CsRb3O2 [P-4m2]
functional: r2SCAN meta-GGA
formation energy: -1.0 eV per atom

Si₂O₃Cl₂ [No. 199]
functional: r2SCAN meta-GGA
formation energy: -2.4 eV per atom

BaPb2V2O8 [R-3m]
functional: r2SCAN meta-GGA
formation energy: -2.4 eV per atom

Ta₅AuAsN₃ [No. 156], non-spin-polarized
functional: r2SCAN meta-GGA
formation energy: -0.7 eV per atom

GdPd2PtB [P4mm]
functional: r2SCAN meta-GGA
formation energy: -0.8 eV per atom

Cr₃RbTeO₈ [No. 12]
functional: r2SCAN+U
formation energy: -2.0 eV per atom

YLiS₂ [No. 166]
functional: r2SCANh
formation energy: -2.2 eV per atom

ThLaO₂N [No. 156]
functional: HSE06 hybrid DFT
formation energy: -2.9 eV per atom

SbAsBr₅F₃ [No. 2]
functional: r2SCAN+D4
formation energy: -1.1 eV per atom

rubidium permanganate (RbMnO₄) [No. 88]
functional: r2SCAN meta-GGA
formation energy: -1.6 eV per atom

V₇As [No. 229]
functional: GGA-PBEsol
formation energy: -0.2 eV per atom

Ga₄Ti₅ [No. 193]
functional: r2SCAN meta-GGA
formation energy: -0.5 eV per atom

Ta4SiO12 [I-4]
functional: r2SCAN meta-GGA
formation energy: -3.1 eV per atom

NiWP₂ [No. 194]
functional: r2SCAN meta-GGA
formation energy: -0.5 eV per atom

BeHCl [No. 20]
functional: r2SCAN+rVV10
formation energy: -0.9 eV per atom

CaYV2O6 [P21]
functional: r2SCAN+U
formation energy: -3.1 eV per atom

AlZnNa [No. 74]
functional: r2SCAN meta-GGA
formation energy: 0.0 eV per atom

SrHfO3 [Pnma]
functional: HSE06 hybrid DFT
formation energy: -3.5 eV per atom
experimental value: formation enthalpy -1784 kJ/mol, or -3.697 eV/atom (298 K, Kubaschewski's thermochemical tables)

OsAlMn₂O₆ [No. 14]
functional: r2SCAN+U
formation energy: -2.1 eV per atom

Na3ScO2(N3)2 [R-3m]
functional: r2SCANh
formation energy: -1.1 eV per atom

Ga2TeS2 [I41md]
functional: r2SCAN meta-GGA
formation energy: -0.7 eV per atom

NaOH·3H₂O [No. 8]
functional: r2SCAN meta-GGA
formation energy: -1.1 eV per atom

Pt₂Ag₂O₇ [No. 227]
functional: r2SCAN meta-GGA
formation energy: -0.4 eV per atom

CuSiB₆S₂ [No. 12]
functional: r2SCAN+rVV10
formation energy: -0.2 eV per atom